Simulation summary

| Formula | Symmetry | measured | Method | Result |
|---|---|---|---|---|
| W₃MnB₃ | #63 | - | DFT-r2SCAN | site moments (Mn) 1.84 μB |
| K₂PdBr₄ | #123 | optical gap = 1.82 eV (single crystal, 8 K, optical absorption) | r2SCAN + SOC | r2SCAN gap with the coupling 1.29 eV |
| Cs2BaNp2O7 | I4/mmm | - | DFT-r2SCAN | computed band gap 0.79 eV |
| Rb₂Np₃HfO₁₂ | #166 | - | r2SCAN shifted to the HSE06 gap | refractive index at long wavelengths 1.99; electronic permittivity 3.97; refractive index at 589 nm 2.06; birefringence at long wavelengths 0.008; birefringence at 589 nm 0.022; Abbe number 21 |